Crystal	Space group	experiment	Method	Lattice constant a [Å]	Lattice constant c [Å]
LiBaB9O15	R-3c	a = 10.982, c = 17.067 Å (diffraction)	B3LYP	11.148	17.130